Computed values

PET-MAD-S 1.6 (machine-learned potential) predicts that HfRhSi (P-62m) has a shear modulus (Hill average) of 99.84 GPa, a Young's modulus (Hill average) of 253.0 GPa, an elastic constant C11 of 325.5 GPa, an elastic constant C12 of 102.4 GPa, an elastic constant C13 of 130.1 GPa and an elastic constant C33 of 255.7 GPa.

LDA predicts that a two-dimensional structure of ZrSnSe4 (P2/m) (1L nanosheet) has a work function of 6.0 eV.

r²SCAN predicts that Sc6B2TlSn (Fm-3m) has a volume of 20 Å³ per atom.

LDA gives SnGe3 (P3m1) (remark: doubtful: the average over energy may be far from the value at the Fermi level itself, and can even change the other way) a density of states within about 0.4 eV of the Fermi level of 0.102 states/eV per atom.

PET-OMat-S+D3(BJ) (machine-learned potential) gives ScInSe3 (P3m1) a shear modulus (Hill average) of 16.79 GPa, a Young's modulus (Hill average) of 43.81 GPa, an elastic constant C11 of 75.53 GPa, an elastic constant C12 of 29.60 GPa, an elastic constant C13 of 19.46 GPa and an elastic constant C33 of 55.25 GPa.

r²SCAN predicts that Al substituting for Pb in PbNbO3 (Pm-3m) (1 in 8) has a density of states within about 0.4 eV of the Fermi level of 0.358 states/eV per atom.

GGA-PBEsol gives the point defect Cl_Se in α-CdIn2Se4 (1 out of 16) a calculated widest gap near the Fermi level of 0.784 eV and a calculated gap between filled and empty levels of 0.000 eV. In the lab, undoped CdIn2Se4 (P-42m) shows a band gap of 1.55 eV (photocurrent spectral response in a photoelectrochemical cell).

r²SCAN gives the (11-20) surface of Ti2CSn MAX phase (P63/mmc) (4.8 Å film) a work function of 3.5 eV.

optB88-vdW gives PtInGa (F-43m) a density of states within about 0.4 eV of the Fermi level of 0.441 states/eV per atom.

HSE03 gives the (111) surface of Cu2O (Pn-3m) (7.3 Å thick film) an ionization potential of 5.6 eV. Measurements on the (111) surface of Cu2O (Pn-3m) find an ionisation energy of 5.78 eV ((111) face, 90 K, 6 eV laser photoemission).

HSE06@PBE predicts that a two-dimensional structure of 1T-HfS2 (P-3m1) (1L nanosheet) has a calculated smallest direct gap of 3.161 eV.

LDA predicts that the (100) surface of Si2CGe (Pmn21) (10.1 Å film) has a surface energy of 1.2 J/m².

SevenNet-0 (machine-learned potential) predicts that the neutral point defect v_S (next to 1 Mo and 2 W) in a sheet of ordered Mo0.5W0.5S2 (supercell size: 36 atoms, reference: pure elements) has a formation energy of 2.7 eV.

LDA gives the neutral point defect v_Mg in CsCl-type MgLu (calculated in a cell of 32 atoms) a density of states within about 0.4 eV of the Fermi level of 0.976 states/eV per atom.

GGA-PBEsol gives the (10-10) surface of hcp Co (8.6 Å thick film) (remark: doubtful: it includes the strain energy of another functional's geometry) a surface energy of 3.4 J/m². In the lab, Co (β (HCP), P63/mmc) shows a mean surface energy of 2.1 J/m².

MACE-MPA-0 (machine-learned potential) predicts that the (110) surface of Ti2Ag (I4/mmm) (10.4 Å thick film) has a surface energy of 1.5 J/m².